Simulation summary

hexagonal VZn3 (#194) by SevenNet-0 (machine-learned potential) → ΔH_f 0.00 eV atom⁻¹
orthorhombic Al8AsP7 (#42), same cell size and shape as Ga8P7As by SCAN0 → calculated minimum direct band gap 3.082 eV
C4H8N10O8 (P-1), at 2 GPa by rVV10 → V/N 8.9 Å³ per atom [measured: C4H8N10O8 (P-1) at ambient pressure: volume 9.79 Å³/atom (296 K, diffraction)]
orthorhombic Ba2O9SrTi3 (#38), (010) in-plane biaxial strain of -3% by GGA-PBEsol → maximum distance from Ba to its first-shell neighbors 2.898 Å, perpendicular strain ε_⊥ along the (010) normal 1.647 %
rhombohedral Ge5SSe3Te (#160), R3m ordering, 7% unlike pairs by HSE (remark: doubtful: it includes the strain energy of another functional's geometry) → relative energy taking the R3m atomic ordering with 29% unlike-species pairs as zero 0.397 meV per atom
cubic CdCu7 (#225), at p = 20 GPa by GFN1-xTB (tight binding) → V/N 12.1 Å³ per atom
cubic FeZn6 (#225), moments aligned ferromagnetically by MS2 → ΔH_f 0.02 eV atom⁻¹
rhombohedral digadolinium carbide (Gd2C) (#166), -1% strain applied along the [0001] axis by GGA-PBEsol → mean lateral strain ε_lat 0.124 %
ThCr2Si2-type BaRh2As2 (I4/mmm) by rev-vdW-DF2 → average DOS within approximately ±0.2 eV of the Fermi level 0.700 states/eV per atom
tetragonal Co2PtSc (#123), udud magnetic order by HISS (remark: doubtful) → relative energy vs. the run started with all spins parallel -84.40 meV per Co atom
Mo2Cu3 (P4/nmm), on the lattice of Ta2Cu3 by GGA-PBEsol → index of refraction at 193 nm 0.984, extinction coefficient at 193 nm 2.021
tetragonal CoIrRu4Si2 (#115) by SevenNet-l3i5 (machine-learned potential) (remark: doubtful: it relaxed to a cell whose proportions differ from the given one's by over 8%) → lowest q = 0 optical phonon frequency ν_opt (minus sign if imaginary) -112.2 1/cm